Simulation summary

spinel cadmium gallium oxide, (1 0 0)-oriented surface by r2SCAN -> ionization potential 6.04 eV
BiCs$_{3}$O (P3$_{1}$), (01-11)-oriented surface by r2SCAN+rVV10 (remark: may be polar) -> E$_{surf}$ 0.33 J/m^2
B2 TlMg by r2SCAN -> E$_{form}$ -0.03 eV per atom [measured: formation enthalpy -12 kcal/mol (298 K)]
La$_{2}$SiO$_{4}$Te (Pbcm), (0 0 1)-oriented surface by r2SCAN -> E$_{surf}$ 0.72 J/m^2
Y7In3N2 (Cmmm) by r2SCAN -> bulk elastic modulus 77 GPa
Rh$_{2}$InNiO$_{6}$ (R3) by r2SCAN -> highest magnetic moment on any atom 1.45 μB, magnetisation μ$_{0M}$ 0.11 T, magnitude of the spin polarization at the Fermi level 100 %, ferromagnetic stabilization energy relative to the lowest competing magnetic order 35 meV per magnetic atom
Al$_{3}$GaO$_{6}$ (Cm) by HSE06 -> theoretical E$_{g}$ 4.76 eV [measured: Al3GaO6 (alloy, R-3c): band gap 7.88 eV (film, XPS energy-loss onset)]
Ba$_{9}$Ge$_{4}$O (I4/m) by r2SCAN -> magnetic moment per atom 0.00 Bohr magnetons per atom